formula & symmetry & functional & result & measured \\
\hline
monoclinic NaAlWO$_{5}$ & Cc & HSE & computed least direct gap 4.74 eV & - \\
hexagonal BaTiSi$_{3}$O$_{9}$ & P6$_{3}$ & HSE & computed least direct gap 5.27 eV & - \\
cubic Lu$_{2}$Si$_{2}$O$_{7}$ & Fd$\bar{3}$m & HSE & computed least direct gap 7.17 eV & Lu2Si2O7 (C2/m): optical gap = 7.15 eV (10 K, exciton peak in synchrotron VUV luminescence excitation) \\
orthorhombic LiSbSe$_{2}$ & Fdd2 & HSE & computed least direct gap 0.90 eV; density 5.03 g/cm³; energy above competing phases 2 meV/atom & - \\
hexagonal Li$_{2}$O$_{2}$ & P6$_{3}$/mmc & HSE & computed least direct gap 4.68 eV; density 2.38 g/cm³; energy above competing phases -5 meV/atom & optical gap = 3.0 eV (powder, 295 K, UV/Vis diffuse reflectance), density = 2.36 g/cm³ (hexagonal) \\
KReO4 & F-43m & r²SCAN & computed least direct gap 5.20 eV & - \\
rhombohedral KSnBr$_{3}$ & R3c & HSE & computed least direct gap 2.69 eV & - \\
orthorhombic Ga$_{2}$AsSeI & Pmn2$_{1}$ & HSE & computed least direct gap 1.56 eV & - \\
tetragonal PbHfO$_{3}$ & I4cm & r²SCAN & computed least direct gap 3.11 eV & PbHfO3 (perovskite, Pbam): band gap = 3.4 eV (optical measurement) \\
monoclinic BaS$_{2}$ & C2/c & HSE & computed least direct gap 2.73 eV & - \\
hexagonal BaHgO$_{2}$ & P6$_{3}$22 & HSE & computed least direct gap 3.89 eV & - \\
Na2HgS2 & Pnnm & HSE & computed least direct gap 2.85 eV & - \\
wollastonite (CaSiO$_{3}$) & P$\bar{1}$ & HSE & computed least direct gap 6.81 eV; density 2.89 g/cm³ & density = 2.9 g/cm³ (wollastonite, specific gravity) \\
rhombohedral K$_{3}$Cu$_{3}$P$_{2}$ & R$\bar{3}$m & r²SCAN & computed least direct gap 1.55 eV & - \\
α-HfNBr & - & HSE06+D3 & computed least direct gap 3.26 eV; density 7.38 g/cm³; energy above competing phases 42 meV/atom & - \\
rhombohedral Zn$_{2}$P$_{2}$Se$_{6}$ & R$\bar{3}$ & HSE & computed least direct gap 2.49 eV & - \\
Na2Nb4O11 & C2 & r²SCAN & computed least direct gap 2.61 eV & Na2Nb4O11 (C2/c): band gap = 3.6 eV (powder) \\
defect chalcopyrite HgAl$_{2}$S$_{4}$ & - & HSE & computed least direct gap 3.23 eV; computed band gap with spin-orbit coupling 3.14 eV; density 3.97 g/cm³; energy above competing phases -33 meV/atom & density = 4.08 g/cm³ (direct experimental density, not x-ray) \\
monoclinic Na$_{2}$Si$_{3}$O$_{7}$ & P2$_{1}$/c & HSE & computed least direct gap 6.20 eV & - \\
BiCdO2Cl & P21/m & HSE & computed least direct gap 4.27 eV & - \\
Pb2P2S6 & P21/c & HSE & computed least direct gap 3.10 eV; computed band gap with spin-orbit coupling 2.61 eV & band gap = 2.6 eV, band gap = 2.57 eV \\
rhombohedral ZnInAsTe & R3m & r²SCAN+rVV10 & computed least direct gap 0.66 eV & - \\
rhombohedral PtHfSe$_{2}$S$_{2}$ & R$\bar{3}$m & HSE & computed least direct gap 1.80 eV & - \\
orthorhombic YSBr & Pmmn & HSE & computed least direct gap 3.85 eV & - \\